Computed values

DFT-PBEsol run on gamma-TaNO finished: ε(0) = 36
DFT-PBEsol run on CaYPd4Mg2 (P-6m2) finished: calculated band-gap energy = 0.0 eV
DFT-PBEsol run on InGdPtGe2 (I-4m2, tetragonal) finished: magnetization M = 1.4 μB/atom
MACE-MPA-0 (machine-learned potential) run on BaMg2Cu2 (I4/mmm) finished: B_0 = 35 GPa
RS-DDH run on ordered In0.5Ga0.5N (R3m, rhombohedral) finished: calculated band-gap energy = 1.1 eV; vs measured: In0.5Ga0.5N (alloy, wurtzite, P63mc): band gap = 1.75 eV (film, 295 K, optical absorption)
DFT-r2SCAN run on Fr2Ga2P2O (C2/m, monoclinic) finished: frequency of the lowest Γ-point optical mode (negative values denote imaginary frequencies) = 38.51 cm^-1
MVS run on CdN2 (P6/mmm) finished: electronic density of states near the Fermi level (within about 0.2 eV) = 0.211 states/eV per atom, mean carrier speed at the Fermi energy = 4.198 10⁵ m/s
DFT-PBEsol run on NaLi2As (Fm-3m, cubic), lattice fixed to that of NaLi2Sb (remark: doubtful) finished: ε(0) = 32
EAM (force field) run on TaAu5 (C2/m), at 6 GPa (remark: doubtful: it relaxed to a cell whose proportions differ from the given one's by over 8%) finished: frequency of the lowest Γ-point optical mode (negative values denote imaginary frequencies) = 30.17 cm^-1
DFT (LDA) run on BaRuNiGe2 (I-4m2, tetragonal) finished: formation enthalpy = -0.5 eV/atom
DFT-r2SCAN run on SnGeSi6 (Pmm2), +3% shear strain between [010] and [001] finished: total energy per atom referenced to zero strain = 4.299 meV per atom, stress in shear = 2.083 GPa
DFT-PBEsol run on CsRbLi2Sn2S4 (Cm, monoclinic) finished: electron effective mass m* = 0.35 mₑ